Simulation summary

[r2SCAN+D3(BJ)] bismuthinite (Bi2S3) in Pnma, -1.6% uniaxial strain along [001]: d_max from Bi to its first coordination shell = 3.413 Å, strain averaged over the two transverse directions = 0.435 %
[EAM (force field)] FePtNi10 in C2/m, -0.8% uniaxial strain along [010] (remark: without LO-TO splitting): highest phonon wavenumber at q = 0 (without LO–TO splitting) = 317 cm⁻¹
[PET-OMAD-S (machine-learned potential)] scheelite-type yttrium orthovanadate: volume per atom = 11.6 Å^3/atom; vs expt.: YVO4 (I41/amd): volume = 13.28 Å³/atom (diffraction)
[vdW-DF3-opt1] TeBiI in P3m1: E_form = -0.51 eV per atom; vs expt.: formation enthalpy = -82.58 kJ/mol (298 K, EMF data of Aliev and Babanly 2008)
[r²SCAN] WRu2Li in Fm-3m: E_form = -0.06 eV per atom
[r²SCAN] CdB2SiO6 in R-3, cell parameters taken from CdB2GeO6: nearest-neighbor distance averaged over all atoms = 1.531 Å, mean distance d_avg of the 6 nearest atoms from the Si site = 1.814 Å
[PET-OMAD-S (machine-learned potential)] Ga2AlInP4 in Cm: E_form = -0.23 eV per atom
[BEEF-vdW] Si6CSn2Ge3 in C2, biaxial ε∥ = +1.6%, (001) plane: calculated band gap = 0.00 eV
[r²SCAN] Cd4Zn3Te7 in R3m: volume per atom = 32.3 Å^3/atom
[LDA] bismuth oxyselenide (Bi2O2Se) in I4/mmm, [100], [001] shear strain component = +1.2%: calculated band gap = 0.33 eV
[HISS] MgLu3O in Pm-3m: K0 = 77 GPa
[rev-vdW-DF2] alpha-Zr in P63/mmc, +1.5% shear strain between [11-20] and [0001]: D(E) averaged from about 0.2 eV below to about 0.2 eV above EF = 1.116 states/eV per atom, mean Fermi speed = 2.880 10⁵ m/s, strain energy = 0.345 meV/atom, tangential stress = 0.322 GPa
[rMS-RPBEl] Ag2InBS4 in I-4: E_form = -0.25 eV per atom
[HSE06] TaMoCuPt in Pmmm: D(E) averaged from about 0.2 eV below to about 0.2 eV above EF = 0.608 states/eV per atom, mean Fermi speed = 5.171 10⁵ m/s
[HSE06] TiNbAl in P63/mmc, [11-20], [1-100] shear strain component = +2.4%: D(E) averaged from about 0.2 eV below to about 0.2 eV above EF = 0.290 states/eV per atom, strain energy = 2.780 meV/atom, tangential stress = 2.272 GPa
[PBEsol] AgV4GaC2 in P-6m2: frequency of the lowest Γ-point optical mode (negative values denote imaginary frequencies) = 81.83 cm⁻¹, ab-plane electron-phonon resistivity at room temperature = 17.40 μΩ·cm, 300 K lattice-scattering resistivity along c = 46.07 μΩ·cm, electron-phonon coupling constant λ = 0.223, electron mean free path at room temperature = 7.837 nm
[PBEsol] dihafnium sulfide (Hf2S) in P63/mmc: volume per atom = 18.9 Å^3/atom
[PBEsol] Ba2SnS3 in P-3m1: me* = 0.35 mₑ
[PBEsol] Al5P2AsN2 in I-4m2: direction-averaged hole mass mh (harmonic mean) = 0.447 mₑ, G_VRH = 58.98 GPa, modulus of elasticity (Hill average) = 151.0 GPa, single-crystal elastic constant C11 = 205.8 GPa, single-crystal elastic constant C12 = 71.97 GPa
[MS2] CsRbTe in F-43m: volume per atom = 56.0 Å^3/atom
[SevenNet-l3i5 (machine-learned potential)] LaRhF6 in R-3: E_form = -2.87 eV per atom
[PBEsol] La4S4TeSe in C2/m: me* = 0.70 mₑ
[HSE06] CsInMo2O8 in P-3m1, cell parameters taken from RbInMo2O8: frequency of the lowest Γ-point optical mode (negative values denote imaginary frequencies) = -38.40 cm⁻¹
[r2SCAN0] KCu2VO4 in I-42m: volume per atom = 12.8 Å^3/atom